Computed values

| crystal | symmetry | system | measured | theory | remark | result |
|---|---|---|---|---|---|---|
| silicon phosphide | #166 | - | SiP (Cmc21): band gap = 1.71 eV | HISS+SOC | - | calculated band gap 1.3 eV |
| Ti₂Sr₃GeO₉ | #164 | - | - | MACE-MPA-0 (machine-learned potential) | without LO-TO splitting | highest zone-center phonon frequency 780 cm-1 |
| Fr2AsIBr4 | I4mm | - | - | DFT-PBEsol | - | mean electron effective mass 0.85 m_e |
| Hg₅S₃SeTe | #160 | - | - | DFT-PBEsol | - | bulk modulus 53 GPa |
| iron(II,III) sulfide | #227 | P = 5 GPa | Fe3S4 (R-3m) at ambient pressure: volume = 17.13 Å³/atom (diffraction) | DFT (r2SCAN) | doubtful | volume 15 Å³/atom |
| Ba2TeO | P4/mmm | - | Ba2TeO (P4/nmm): volume = 31.49 Å³/atom (200 K, diffraction) | DFT-PBEsol | - | volume 34 Å³/atom |
| B₂NAs | #122 | - | - | DFT (r2SCAN) | without LO-TO splitting | highest zone-center phonon frequency 880 cm-1 |
| Sc6Cu4AlIn | I4/mmm | - | - | hybrid DFT (HSE06) | without LO-TO splitting | highest zone-center phonon frequency 275 cm-1 |
| SO2 | P1 | at 1 GPa | - | HSE06+BSE | - | binding energy of the lowest direct exciton 3.418 eV; energy of the lowest bright exciton 3.457 eV |
| NbTaLi₂O₆ | #38 | +1% (001) biaxial strain | - | DFT (r2SCAN) | - | lowest optical phonon at the zone centre (negative if imaginary) 68.22 cm⁻¹; mean lattice thermal conductivity at 300 K 4.685 W/(m K); mean lattice thermal conductivity at 300 K with a single isotope of each element 4.725 W/(m K) |
| silver zinc tin sulfide | #121 | - | - | TM | - | formation energy -0.3 eV/atom |
| Ga₂InBP₄ | #160 | +1% (0001) biaxial strain, out-of-plane dimension fixed | - | HISS | - | calculated smallest direct gap 1.226 eV; energy relative to the unstrained cell 2.663 meV/atom; mean in-plane stress, positive in tension 2.189 GPa |
| L12 TaRh3 | Pm-3m | -1.2% uniaxial strain along [110] | - | DFT-PBEsol | without LO-TO splitting | highest zone-center phonon frequency 241 cm-1 |
| Cu₂LiGe | #225 | - | volume = 12.78 Å³/atom (diffraction) | DFT (r2SCAN) | - | volume 12 Å³/atom |
| Ti2VSi3 | Amm2 | -0.8% biaxial strain in the (100) plane | - | DFT-PBEsol | - | volume 14 Å³/atom |
| HgTiO3 | R-3 | - | - | hybrid DFT (HSE06) | - | calculated band gap 3.0 eV |
| TaTi₂B₆ | #191 | - | - | optB88-vdW | - | density of states within about 0.2 eV of the Fermi level 0.226 states/eV per atom |
| CaSi₂Al₂ | #129 | - | - | PET-OMat-S (machine-learned potential) | - | elastic constant C44 16.83 GPa; Poisson's ratio (Hill average) 0.431 |
| Nb3WSn2 | Amm2 | - | - | DFT-PBEsol | - | bulk modulus 178 GPa |
| LaAg2Si2 | I4/mmm | - | - | DFT-PBEsol | - | phonon-limited resistivity at 300 K 13 μΩ cm |
| VWIrPt | Pmmm | - | - | DFT-PBEsol | - | density of states within about 0.2 eV of the Fermi level 0.530 states/eV per atom; mean Fermi velocity 5.700 10⁵ m/s; shear modulus (Hill average) 182.0 GPa; Young's modulus (Hill average) 458.8 GPa; Drude plasma energy (mean over directions) 6.145 eV; resistivity times mean free path, ρλ (mean over directions) 8.595 10⁻¹⁶ Ω m² |
| BiAsSe₃ | #160 | P = 2 GPa | - | vdW-DF3-opt1 | - | calculated band gap 0.3 eV |
| InScC | #166 | - | - | DFT-PBEsol | - | elastic constant C44 10.37 GPa; Poisson's ratio (Hill average) 0.387; longitudinal speed of sound in a polycrystal 4.372 km/s; transverse speed of sound in a polycrystal 1.875 km/s; elastic Debye temperature 247.8 K |
| y-yttrium pyrosilicate | - | - | Y2Si2O7 (phase not stated): refractive index = 1.731 (at 589 nm, least principal value) | SOGGA11 | - | mean electronic relative permittivity 3.120; long-wavelength refractive index (mean over directions) 1.766 |